First-principles data

Crystal & Symmetry & Method & Result & measured \\
\hline
triclinic Ba4N & P-1 & r²SCAN+rVV10 & occupation n_5p per Ba atom 6.0; occupied Ba 5p band centre relative to EF -14.30 eV; occupation n_2p per N atom 4.7; occupied N 2p band centre relative to EF -2.05 eV & - \\
hexagonal ZrAgZn & P6_3/mmc & r²SCAN & width of the hyperbolic frequency range 0.00 eV; avg. Im ε_inter for λ from 800 to 2500 nm 36 & - \\
Fe3Ni2Rh2 & C2/m & r²SCAN & occupation n_3d per Fe atom 6.6; occupied Fe 3d band centre relative to EF -3.08 eV; occupation n_3d per Ni atom 8.8; occupied Ni 3d band centre relative to EF -2.15 eV; occupation n_4d per Rh atom 8.4; occupied Rh 4d band centre relative to EF -2.98 eV & - \\
Nb3MoSe8 & Pm & r²SCAN+rVV10 & Nb 4d PDOS at EF (states/eV/Nb atom) 0.25; Mo 4d PDOS at EF (states/eV/Mo atom) 0.49; Se 4p PDOS at EF (states/eV/Se atom) 0.042 & - \\
Li2Cu5Si4O14 & P-1 & r²SCAN & d ln μ/d ln V of the magnetic moment μ 0.08; bulk modulus of elasticity 63.2 GPa & - \\
rhombohedral Y2MgCoO6 & R-3 & r²SCAN+U & mh* (ab plane) 3.8 m₀; hole effective mass along [001] 0.66 m₀ & - \\
tetragonal Rh2CuSi & P4/mmm & r²SCAN & occupation n_4d per Rh atom 8.5; occupied Rh 4d band centre relative to EF -3.05 eV; occupation n_3d per Cu atom 9.7; occupied Cu 3d band centre relative to EF -2.24 eV; occupation n_3p per Si atom 2.6; occupied Si 3p band centre relative to EF -5.23 eV & - \\
cubic Li2MgIn & Fm-3m & r²SCAN & ⟨q_Bader⟩(Li) 0.83 e; ⟨q_Bader⟩(Mg) 0.99 e; ⟨q_Bader⟩(In) -2.66 e & - \\
Ag3ThBr2Cl6 & C2/m & r²SCAN+rVV10 & ⟨q_Bader⟩(Ag) 0.66 e; ⟨q_Bader⟩(Th) 2.61 e; ⟨q_Bader⟩(Br) -0.40 e; ⟨q_Bader⟩(Cl) -0.63 e & - \\
orthorhombic Ba(BF4)F & Amm2 & HSE06 & theoretical band gap 9.3 eV & - \\
triclinic CaZnV2O6 & P-1 & r²SCAN+U & first-neighbor distance r(V–O) 1.71 Å; first-neighbor distance r(Zn–O) 1.93 Å; first-neighbor distance r(Ca–O) 2.34 Å & - \\
hexagonal BaCuSb & P6_3/mmc & r²SCAN+rVV10 & volume 29 Å³ per atom & - \\
Y2SbAs & P63/mmc & HSE06 & bandgap calculated with spin–orbit coupling (SOC) 0.00 eV & - \\
CuWO4 & P-1 & r²SCAN+U & max. atomic-sphere spin moment ms 0.72 μB & CuWO4 (triclinic cuproscheelite, P-1): ordered moment 0.67 μB (for Cu) \\
triclinic Cu5Mn2(PO4)4(OH)2 & P-1 & HSE06 & maximum absolute site-projected moment within Mn spheres 4.22 μB; maximum absolute site-projected moment within Cu spheres 0.78 μB & - \\
cubic TiMnFeSn & F-43m & r²SCAN & occupation n_5s per Sn atom 1.4; occupied Sn 5s band centre relative to EF -8.87 eV; occupation n_5p per Sn atom 3.5; occupied Sn 5p band centre relative to EF -3.89 eV & - \\
orthorhombic Mn3Ir & Cmcm & r²SCAN & modulus of the Mn atomic spin moment with SO coupling 3.70 μB; modulus of the Ir atomic spin moment with SO coupling 0.15 μB; net μ_spin (SOC) 3.86 μB per formula unit & - \\
PbCd2F8 & I-42m & r²SCAN & energy offset between the first and second valence bands 0.04 eV & - \\
orthorhombic LaCuSi3 & Cmmm & r²SCAN & volume 18 Å³ per atom & - \\
orthorhombic Y2Ni5Cu5 & Pmmm & r²SCAN & volume-specific absorption cross-section σ_abs/V of a small sphere in H₂O (400–700 nm) 18 μm²/μm³; volume-specific absorption cross-section σ_abs/V of a small sphere in H₂O (700–1350 nm) 4.4 μm²/μm³ & - \\
SrPd8Zn4 & I4/mmm & r²SCAN & Vzz(Sr) -1.70 ×10²¹ V/m²; electric field gradient asymmetry η at the strontium nucleus 0.00; magnitude of e²qQ/h at the Sr site 12.6 MHz; frequency of the uppermost Sr NQR line 2.10 MHz; Vzz(Zn) 3.84 ×10²¹ V/m²; electric field gradient asymmetry η at the zinc nucleus 0.10 & - \\
FeNi3Zn2 & P4/mmm & r²SCAN & width of the hyperbolic frequency range 0.00 eV; avg. Im ε_inter for λ from 800 to 2500 nm 53 & - \\
XeNO3F & P21/c & r²SCAN+rVV10 & elastic constant C11 29.9 GPa; elastic constant C12 12.1 GPa; elastic constant C13 8.6 GPa; elastic constant C22 24.5 GPa; elastic constant C23 10.9 GPa; elastic constant C33 28.8 GPa & - \\
m-LaNbO4 & - & r²SCAN & n-type DOS effective mass 3.2 m₀; effective density of states in the conduction band at 300 K 1.4e+20 per cm³; splitting between the lowest and second-lowest conduction bands 0.00 eV; effective mass of a hole (m*h) 2.2 m₀; density-of-states mass md* for holes 4.7 m₀; effective DOS Nv (T = 300 K) 2.6e+20 per cm³ & - \\